Computed values

PdFe (P-3m1) by PET-OMat-S (machine-learned potential) (remark: without LO-TO splitting) => highest zone-center phonon frequency 245 cm⁻¹
SrAuBi (P6₃/mmc), -1% biaxial strain in the (10-10) plane by SevenNet-l3i5 (machine-learned potential) (remark: without LO-TO splitting) => highest zone-center phonon frequency 91 cm⁻¹
ordered VSe₀.₅S₀.₅ (Imm2) by PET-MAD-S 1.6 (machine-learned potential) (remark: without LO-TO splitting) => highest zone-center phonon frequency 339 cm⁻¹
Ba₂NbTiO₆ (P4/mmm) by PET-OMat-S (machine-learned potential) (remark: without LO-TO splitting) => highest zone-center phonon frequency 611 cm⁻¹
PdCuCoSn (P3m1) by PET-OMat-S (machine-learned potential) (remark: without LO-TO splitting) => highest zone-center phonon frequency 269 cm⁻¹
KAgTa₂O₆ (R32) by PBEsol (remark: without LO-TO splitting) => highest zone-center phonon frequency 926 cm⁻¹
TiAl3-type NbGa₃, at 15 GPa by PBEsol (remark: without LO-TO splitting) => highest zone-center phonon frequency 291 cm⁻¹
ordered Cd₀.₇₅Zn₀.₂₅Te (P4̄3m) by PBE (remark: without LO-TO splitting) => highest zone-center phonon frequency 154 cm⁻¹
Li₂Pd (P6/mmm) by r2SCAN (remark: without LO-TO splitting) => highest zone-center phonon frequency 470 cm⁻¹
FeCoF₄ (Cmmm), -2.4% uniaxial strain along [010], other dimensions held by vdW-DF-C09 (remark: without LO-TO splitting) => highest zone-center phonon frequency 500 cm⁻¹
Sr₂Hg₄CdIn (R3̄m) by PET-MAD-S 1.6 (machine-learned potential) (remark: without LO-TO splitting) => highest zone-center phonon frequency 125 cm⁻¹
RuIrCuNi (P4mm) by SevenNet-l3i5 (machine-learned potential) (remark: without LO-TO splitting) => highest zone-center phonon frequency 314 cm⁻¹
CoPtCu₂ (P4mm) by EAM (force field) (remark: without LO-TO splitting) => highest zone-center phonon frequency 275 cm⁻¹
Ba₂HfZrO₆ (P4/mmm) by PBEsol (remark: without LO-TO splitting) => highest zone-center phonon frequency 734 cm⁻¹
tetragonal silicon disulfide (I4̄2d), -0.75% biaxial strain in the (001) plane by PBE+D3(BJ) (remark: without LO-TO splitting) => highest zone-center phonon frequency 549 cm⁻¹ [experimental value: unstrained SiS2 (bulk chain structure of edge-sharing tetrahedra, Ibam): highest zone-centre phonon = 630 cm⁻¹ (Raman)]
Ni₄CdGe (P6̄m2) by PET-OMat-S (machine-learned potential) (remark: without LO-TO splitting) => highest zone-center phonon frequency 286 cm⁻¹
WC-type niobium mononitride, at 2.5 GPa by PET-OMAD-S (machine-learned potential) (remark: without LO-TO splitting) => highest zone-center phonon frequency 549 cm⁻¹
Ti2W5 (Fmmm) by PET-OMAD-S (machine-learned potential) (remark: without LO-TO splitting) => highest zone-center phonon frequency 243 cm⁻¹
3R-MoSSe (R3m), +2% biaxial strain in the (0001) plane by PBE+D3(BJ) (remark: without LO-TO splitting) => highest zone-center phonon frequency 426 cm⁻¹ [experimental value: MoSSe (P3m1): highest zone-centre phonon = 442 cm⁻¹ (film, 1 layer, 10 K, Raman)]
Ga₂AlSb₃ (Imm2), +2% uniaxial strain along [100] by MACE-MPA-0 (machine-learned potential) (remark: without LO-TO splitting) => highest zone-center phonon frequency 278 cm⁻¹
Lu₂YAl₃O₉ (Cmmm) by SevenNet-l3i5 (machine-learned potential) (remark: without LO-TO splitting) => highest zone-center phonon frequency 830 cm⁻¹
GeSi₅ (Imm2), +1% uniaxial strain along [001] by Tersoff (force field) (remark: without LO-TO splitting) => highest zone-center phonon frequency 529 cm⁻¹
sodium disilicate (Na₂Si₂O₅) (P4/mmm) by PBE (remark: without LO-TO splitting) => highest zone-center phonon frequency 967 cm⁻¹
beta-molybdenum disilicide, +2.4% uniaxial strain along [1-100] by PET-OMAD-S (machine-learned potential) (remark: without LO-TO splitting) => highest zone-center phonon frequency 406 cm⁻¹ [experimental value: unstrained MoSi2 (I4/mmm): highest zone-centre phonon = 440 cm⁻¹ (Raman scattering)]